{"formula": "Cu₃Sn", "sg": "Pm-3m, cubic", "expt.": "Cu3Sn (Cmcm): volume = 14.29 Å³/atom (293 K, diffraction)", "xc": "LDA", "cell volume per atom [Å3/atom]": 13.4}
{"formula": "AcRhH6", "sg": "R-3m", "case": "-3% biaxial strain in the (0001) plane, other dimensions held", "xc": "PET-OMat-S+D3(BJ) (machine-learned potential)", "remark": "without LO-TO splitting", "highest-frequency Γ mode without LO–TO splitting [cm-1]": 1975}
{"formula": "NbTa2Mo3", "sg": "Cmm2", "xc": "SevenNet-l3i5 (machine-learned potential)", "formation enthalpy [eV/atom]": -0.06}
{"formula": "WNi", "sg": "Cmcm, orthorhombic", "xc": "r2SCAN", "lowest optical-branch frequency at the BZ center (negative for an imaginary mode) [cm-1]": 79.15}
{"formula": "MoIr5", "sg": "Cmmm", "xc": "HSE06", "bulk modulus K [GPa]": 380}
{"formula": "PdP₂ (palladium diphosphide)", "sg": "C2/c, monoclinic", "case": "-2.4% strain applied along the [001] axis", "xc": "HSE06", "calculated minimum direct band gap [eV]": 1.567, "total energy per atom referenced to zero strain [meV atom⁻¹]": 9.818, "uniaxial normal stress (compression negative) [GPa]": -7.741}
{"formula": "ordered Cs₀.₅Rb₀.₅In₀.₅Ga₀.₅O₂", "sg": "I-4, tetragonal", "xc": "HSE06+BSE", "E_b (lowest direct exciton) [eV]": 0.585, "E_opt (first bright exciton) [eV]": 3.392, "refractive index at 589 nm including excitonic effects": 1.962}
{"formula": "PbCd₂ZnSe₄", "sg": "Pm, monoclinic", "xc": "r2SCAN", "remark": "without LO-TO splitting", "highest-frequency Γ mode without LO–TO splitting [cm-1]": 213}
{"formula": "Nb₃B₄", "sg": "Immm, orthorhombic", "expt.": "volume = 10.97 Å³/atom (diffraction)", "xc": "HSE03", "cell volume per atom [Å3/atom]": 10.3}
{"formula": "In₃P₂Bi", "sg": "I-4m2, tetragonal", "xc": "PET-OMat-S (machine-learned potential)", "formation enthalpy [eV/atom]": -0.09}
{"formula": "K₄AgCl₅", "sg": "R-3m, rhombohedral", "xc": "optPBE-vdW", "cell volume per atom [Å3/atom]": 29.2}
{"formula": "GaBNSb", "sg": "P3m1, trigonal", "case": "+2.4% isotropic strain within the (0001) plane", "xc": "rSCAN", "average DOS within approximately ±0.2 eV of the Fermi level [states/eV per atom]": 0.123}
{"formula": "IrRh₂Te₃S₆", "sg": "C2/m, monoclinic", "xc": "optB86b-vdW", "remark": "doubtful: it includes the strain energy of another functional's geometry", "formation enthalpy [eV/atom]": -0.35}
{"formula": "TaPt₂", "sg": "I4/mmm, tetragonal", "xc": "PET-OMat-S (machine-learned potential)", "bulk modulus K [GPa]": 238}
{"formula": "ordered Hg₀.₄Zn₀.₆S₀.₆Se₀.₄", "sg": "R3m, rhombohedral", "xc": "LDA", "cell volume per atom [Å3/atom]": 22.1}
{"formula": "Sr₂IrCd", "sg": "Cm, monoclinic", "case": "+0.75% isotropic strain within the (001) plane", "xc": "HSE06", "cell volume per atom [Å3/atom]": 36.1}